Computed values

compound & space group & system & theory & remark & result & observed \\
\hline
antifluorite Mg2Pb & - & +1.5% (001) biaxial strain, out-of-plane dimension fixed & DFT (PBEsol) & without LO-TO splitting & highest optical phonon frequency at Γ 220 1/cm & - \\
NbNBr & P-3m1 & - & PBE+D3(BJ) & - & DOS within ~0.4 eV of EF 0.576 states/eV per atom & - \\
HfZr3O8 & P-42m & - & r2SCAN meta-GGA & doubtful: it includes the strain energy of another functional's geometry & formation energy -3.8 eV atom⁻¹ & - \\
lanthanum cobalt oxide La2CoO4 & I4/mmm & -1.2% isotropic strain within the (001) plane & SevenNet-l3i5 (machine-learned potential) & - & V/N 14 Å^3/atom & unstrained La2CoO4 (Cmce): volume = 13.50 Å³/atom (diffraction) \\
cerium gadolinium copper oxide CeGdCuO4 & Cmcm & - & HSE06 hybrid DFT & - & net magnetization 1.1 μB/atom & - \\
BaRu2P2 & I4/mmm & - & MACE-MPA-0 (machine-learned potential) & - & V/N 20 Å^3/atom & - \\
Cr4S3OBr4 & - & sheet & HSE03 & doubtful: the step to a band edge, which was taken from another method's bands, may not hold here & CBM depth below vacuum 5.1 eV & - \\
vanadium lead oxide V7PbO12 & C2/m & - & PBE+U & - & largest local magnetic moment (spin contribution) 1.920 μB & - \\
SnPb2SeTe2 & P-3m1 & - & DFT (PBEsol) & - & formation energy -0.4 eV atom⁻¹ & - \\
cesium rubidium bismuth fluoride Cs2RbBiF6 & Fm-3m & - & DFT-LDA & - & me* 0.97 m₀ & - \\
ReMoO5 & Cc & -2% biaxial strain in the (100) plane & MACE-MPA-0 (machine-learned potential) & - & V/N 12 Å^3/atom & - \\
Cs2TlBiBr6 & Fm-3m & +0.75% biaxial strain in the (001) plane & PET-OMat-S (machine-learned potential) & - & V/N 45 Å^3/atom & - \\
NaGe3P3 & Pmc21 & - & DFT-LDA & - & formation energy -0.2 eV atom⁻¹ & - \\
copper tantalum telluride Cu3TaTe4 & P-43m & - & DFT (PBE) & - & compression modulus 29 GPa & - \\
tetragonal BaTiO3 & P4mm & under uniaxial strain of -0.5% in the [100] direction & r2SCAN meta-GGA & - & me* 0.67 m₀ & unstrained BaTiO3 (P4mm): electron mass = 6.5 m_e \\
ordered Ge0.4Si0.6 & R-3m & +4.5% isotropic strain within the (11-20) plane & GFN1-xTB (tight binding) & - & theoretical electronic band gap 0.1 eV & - \\